First-principles data

LAK predicts that La2AlTe in R-3m has a calculated VBM–CBM gap of 0.00 eV.
hybrid DFT (HSE06) predicts that PtAu5 in P-62m has a calculated VBM–CBM gap of 0.00 eV.
DFT (r2SCAN) gives La4NbSe2S in Fmmm a calculated VBM–CBM gap of 0.00 eV.
LAK gives Hf2CN in C2/m (under 3 GPa pressure) a calculated VBM–CBM gap of 0.00 eV.
In experiments on CuGe2P3 (phase not stated) at ambient pressure, the band gap is 0.9 eV (298 K). hybrid DFT (HSE06) predicts that CuGe2P3 in Cc (under 1 GPa pressure) has a calculated VBM–CBM gap of 0.70 eV.
DSH gives Na2TlPO4 in I-42m a calculated VBM–CBM gap of 6.16 eV.
B3PW91 gives BeCu2GeS4 in Aem2 a calculated VBM–CBM gap of 2.29 eV.
WC gives InI (indium monoiodide) in Fm-3m a calculated VBM–CBM gap of 0.77 eV.
hybrid DFT (HSE06) gives YScO4 in Cm a calculated VBM–CBM gap of 5.43 eV.
DD-r2SCANH predicts that CS14 in R-3m has a calculated VBM–CBM gap of 4.60 eV.
SCAN+rVV10 predicts that ScZn3AlO6 in R3m (-2.25% equibiaxial strain in (11-20)) has a calculated VBM–CBM gap of 2.52 eV.
When unstrained AgAlSe2 (I-42d) is measured, the band gap is 2.7 eV (powder, diffuse reflectance). LMBJ gives chalcopyrite silver aluminum diselenide (+1.6% [110] uniaxial strain, lateral dimensions fixed) a calculated VBM–CBM gap of 2.32 eV.
TPSS predicts that Li2CP2 in I4/mmm has a calculated VBM–CBM gap of 1.01 eV.
DFT (r2SCAN) predicts that ZnVO3 in C2/c (ferromagnetic) has a calculated VBM–CBM gap of 0.00 eV.
TPSS predicts that Y3Tl in Pm-3m (-0.75% equibiaxial strain in (111)) has a calculated VBM–CBM gap of 0.00 eV.
HISS predicts that Ti2Ni4ZnAl in P-3m1 (-2.4% strain applied along the [1-100] axis) has a calculated VBM–CBM gap of 0.00 eV.
DFT (LDA) predicts that Ag2Ni in P-3m1 has a calculated VBM–CBM gap of 0.00 eV.
DFT (r2SCAN) gives ordered Ga0.5Al0.5Sb0.5As0.5 in Pmm2 a calculated VBM–CBM gap of 0.45 eV.
TM predicts that PuSb (plutonium antimonide) in P63/mmc has a calculated VBM–CBM gap of 0.00 eV.
DFT-PBEsol predicts that ZrTiN2 in C2/m (-1.5% uniaxial strain along [100]) has a calculated VBM–CBM gap of 0.00 eV.
hybrid DFT (HSE06) predicts that Y2O2Te in I4/mmm (+2% biaxial strain in the (110) plane) has a calculated VBM–CBM gap of 1.61 eV.
DFT (r2SCAN) predicts that Sb2STe2 in R-3m has a calculated VBM–CBM gap of 0.26 eV.
DFT (r2SCAN) predicts that CoNi2CuSn4 in P3m1 (shear strain of +3.38% between the [0001] and [11-20] directions) has a calculated VBM–CBM gap of 0.00 eV.
SCAN predicts that Sc2AlNbO7 in C2/m (C2/m-ordered, unlike-pair fraction 0%) has a calculated VBM–CBM gap of 1.95 eV.